DFT results

formula & space group & case & method & remark & result & experiment \\
\hline
GaNi2Sc & Fm-3m & - & r2SCAN & - & lattice parameter along the a axis 5.987 Å & a = 6.025 Å (diffraction) \\
MgRuGa & I4mm & (110) surface, 9.0 Å film & PBEsol & - & density of states within about 0.2 eV of the Fermi energy 0.738 states/eV per atom & - \\
Pd2PtFe9 & P-3m1 & - & PBEsol & - & average volume per atom 12.3 Å³ per atom & - \\
CuScBaTe3 & Cmcm & neutral interstitial hydrogen atom, 36-atom cell, from the pure elements & PBEsol & - & defect formation enthalpy ΔHf 1.15 eV & - \\
Sr2NH & P-3m1 & - & RS-DDH & - & calculated band gap 2.99 eV & - \\
Ra2Si & Fm-3m & (111) surface, 9.3 Å film & r2SCAN & - & specific surface energy 0.31 J/m2 & - \\
AgPtMo5Nb & Pmm2 & substitutional gold impurity at the silver site, 1 in 4 & PET-MAD-S 1.6 (machine-learned potential) & - & substitution energy -1.06 eV & - \\
(010) LaCa5N4 surface & C2/m & 7.2 Å film & PBEsol & - & specific surface energy 0.89 J/m2 & - \\
(110) Au2Pd8Te surface & C2/m & 11.6 Å film & PBEsol & - & electron work function 4.98 eV & - \\
BiCu2Sc2 & P4/mbm & neutral scandium antisite on the bismuth site, 30-atom cell & SG4 & - & density of states within about 0.4 eV of the Fermi energy 0.697 states/eV per atom & - \\
Ni3B & P1 & substitutional cobalt impurity at the nickel site (next to 3 B and 10 Ni), 1 in 24 & PBEsol & doubtful: the cells may differ in a second way, such as a distortion that only some of them made, so their differences needn't come from the stated change & substitution energy 0.26 eV & - \\
HfFe4Ge6 & I-42m & (001) surface, 13.0 Å film & HSE06 & doubtful: it includes the strain energy of another functional's geometry & specific surface energy 2.02 J/m2 & - \\
BiCu2LaO2Se2 & P4mm & - & PBEsol+U & - & calculated largest gap near EF 0.370 eV; calculated energy gap between occupied and unoccupied states 0.370 eV & - \\
4H-Ge & P63/mmc & - & HSE06 & - & calculated largest gap near EF 0.618 eV; calculated energy gap between occupied and unoccupied states 0.618 eV & - \\
ZrRuIn & - & (010) film, about 12 Å thick ({001} on the underlying tetragonal axes), with Zn for the outermost In & PBEsol & - & density of states within about 0.2 eV of the Fermi energy 0.715 states/eV per atom & - \\
Cd3Al2GaAs3Se3 & Cm & - & PBEsol & - & average electron effective mass 0.06 m₀ & - \\